Calculated properties

GeSi2O6 (space group C2, no. 5), biaxial ε_∥ = -2.4%, (001) plane by GGA-PBEsol -> cell volume per atom 12.5 Å3/atom
Al4Te2SeS (space group P3m1), +2% uniaxial strain along [1-100], other dimensions held by HSE06@PBE -> theoretical direct gap E_g,dir 1.982 eV
SiC (space group Cm, no. 8) by optB86b-vdW -> cell volume per atom 11.2 Å3/atom; vs experiment: SiC (R3m): volume = 10.33 Å³/atom (diffraction)
Li2SbAsO6 (space group R-3), R-3 order with 0% unlike pairs by r²SCAN -> formation energy per atom -1.80 eV atom⁻¹
delta-WN by GGA-PBE -> cell volume per atom 10.4 Å3/atom; vs experiment: volume = 10.23 Å³/atom (diffraction)
HfTi2CN2 (space group P3m1, no. 156) by GGA-PBE (remark: doubtful: it includes the strain energy of another functional's geometry) -> formation energy per atom -1.42 eV atom⁻¹
MgZnGe2O6 (space group R3, no. 146) by GGA-PBEsol -> frequency of the lowest Γ-point optical mode (negative values denote imaginary frequencies) 133.2 cm⁻¹, relative permittivity ε_r (electronic contribution, averaged over directions) 4.001, direction-averaged n(0) 2.000, birefringence (n_e − n_o) -0.064
Nb3WO8 (space group Cmmm, no. 65), biaxial ε_∥ = +1.5%, (100) plane by CHGNet 0.3.0 (machine-learned potential) (remark: doubtful: it relaxed to a cell whose proportions differ from the given one's by over 8%) -> cell volume per atom 12.7 Å3/atom
GeBiSbTe4 (space group R3m, no. 160) by rVV10 -> cell volume per atom 33.4 Å3/atom
In2GaAs3 (space group Cm, no. 8) by GGA-PBE (remark: doubtful) -> G_VRH 27.87 GPa, aggregate Young's modulus Y (VRH) 70.80 GPa, Poisson's ratio (Voigt–Reuss–Hill average) 0.270, theoretical Vickers hardness (H_v, empirical model) 4.208 GPa, v_L (polycrystal) 4.101 km/s, isotropic aggregate V_S 2.301 km/s
GaSbP2 (space group P-4m2, no. 115) by LDA -> formation energy per atom 0.17 eV atom⁻¹
YScH6O6 (space group P-6, no. 174) by HSE06 -> theoretical VBM–CBM gap 5.96 eV
tetragonal PdF2 by CHGNet 0.3.0 (machine-learned potential) (remark: doubtful: the cell is unstable against strain in DFT) -> C11 83.04 GPa, C12 66.54 GPa, C13 93.77 GPa, C33 194.9 GPa, C44 -0.15 GPa
LiCl (space group P63mc, no. 186), shear strain of +4.5% between the [0001] and [11-20] directions by GW (G0W0 from PBE) -> theoretical VBM–CBM gap 8.87 eV; vs experiment: unstrained LiCl (Fm-3m): optical gap = 8.6 eV (lowest absorption peak)
Co2PtNiSi4 (space group Pm, no. 6), under 1.5 GPa pressure by GGA-PBE -> cell volume per atom 12.7 Å3/atom
HgPbO3 (space group R32, no. 155), biaxial ε_∥ = +1%, (0001) plane by GGA-PBEsol (remark: doubtful) -> density of states within about 0.2 eV of the Fermi energy 0.165 states/eV per atom
SiO2 (space group Cc, no. 9), under uniaxial strain of -3.6% in the [010] direction by BKS (force field) (remark: doubtful: it relaxed to a cell whose proportions differ from the given one's by over 8%) -> cell volume per atom 14.0 Å3/atom; vs experiment: unstrained SiO2 (Cc): volume = 14.74 Å³/atom (diffraction)
Mg2PCl (space group P-6m2, no. 187) by PET-OMat-S (machine-learned potential) -> incompressibility 50 GPa
KTlAl2F8 (space group Cmmm, no. 65) by PET-MAD-S 1.6+D3(BJ) (machine-learned potential) -> frequency of the lowest Γ-point optical mode (negative values denote imaginary frequencies) -27.73 cm⁻¹
CaMnSO2 (space group P4/mmm, no. 123) by GGA-PBE -> density of states within about 0.4 eV of the Fermi energy 0.280 states/eV per atom, maximum local spin moment 2.465 Bohr magnetons
HfTaN2 (space group P-6m2, no. 187) by LDA -> density of states within about 0.2 eV of the Fermi energy 0.321 states/eV per atom, ⟨v_F⟩ 4.950 10⁵ m/s
Ge4SSe3 (space group Pm), -2.4% biaxial strain in the (001) plane by rev-vdW-DF2 -> a-axis length 4.284 Å, cell length b 3.746 Å, c-axis lattice parameter 10.99 Å, mass density 5.266 g/cm3, mean nearest-neighbor separation 2.527 Å, shortest Ge nearest-neighbour distance 2.444 Å
In (space group I-43d, no. 220) by LDA -> cell volume per atom 25.0 Å3/atom; vs experiment: In (I4/mmm): volume = 26.02 Å³/atom (diffraction)
Nb2VN3 (space group P-6m2, no. 187) by optB88-vdW -> density of states within about 0.4 eV of the Fermi energy 0.209 states/eV per atom